We ran rev-vdW-DF2 on an isolated sheet of GeIn2Te4 in R-3m (1L) and found that its formation energy is -0.2 eV per atom.
We ran DFT (PBEsol) on GeSn3O8 in P3 (remark: doubtful: it includes the strain energy of another functional's geometry) and found that its formation energy is -1.4 eV per atom.
When PbSiC2 in P63mc is calculated with SevenNet-l3i5 (machine-learned potential), the formation energy is 0.8 eV per atom.
When Tl2GeCl3I3 in R3m is calculated with PET-OMat-S (machine-learned potential), the formation energy is -0.8 eV per atom.
When Sn2GeSiO8 in Pm is calculated with DFT (PBEsol), the formation energy is -1.9 eV per atom.
We ran DFT (PBEsol) on an isolated sheet of Sc6Se3TeS5 and found that its formation energy is -1.7 eV per atom.
We ran DFT (PBEsol) on marcasite-type RuSb2 and found that its formation energy is -0.3 eV per atom. In the lab, it shows a formation enthalpy of -50.39 kJ/mol (powder, high-temperature direct synthesis calorimetry).
We ran r2SCAN meta-GGA on ordered Ta0.5Nb0.5N in Imm2 and found that its formation energy is -1.3 eV per atom.
We ran optB86b-vdW on Zn2C in P42/mnm (remark: doubtful: it includes the strain energy of another functional's geometry) and found that its formation energy is 0.6 eV per atom.
When Sr2CaMgF8 in I4/mmm is calculated with r2SCAN meta-GGA, the formation energy is -4.0 eV per atom.
When RuCo2 in C2/m is calculated with DFT-LDA (remark: doubtful: it includes the strain energy of another functional's geometry), the formation energy is 0.1 eV per atom.
We ran PET-OMat-S (machine-learned potential) on r-BN (remark: doubtful: it includes the strain energy of another functional's geometry) and found that its formation energy is -1.3 eV per atom. Experiment gives it a formation enthalpy of -247.6 kJ/mol (r-BN (rhombohedral), 298 K, derived from measured w-BN to r-BN transformation enthalpy, transformation enthalpy calorimetry).
We ran r2SCAN meta-GGA on GaNbS2Se2 in Pm (remark: doubtful: it includes the strain energy of another functional's geometry) and found that its formation energy is -0.7 eV per atom.
When an isolated sheet of Sn2GeSe6 is calculated with MACE-MPA-0 (machine-learned potential), the formation energy is -0.3 eV per atom.
We ran r2SCAN+rVV10+SOC on SnPtS2Se2 in C2/m (remark: doubtful: it includes the strain energy of another functional's geometry) and found that its formation energy is -0.5 eV per atom.
We ran DFT (PBEsol) on AlGaNP in Pmn21 and found that its formation energy is -0.5 eV per atom.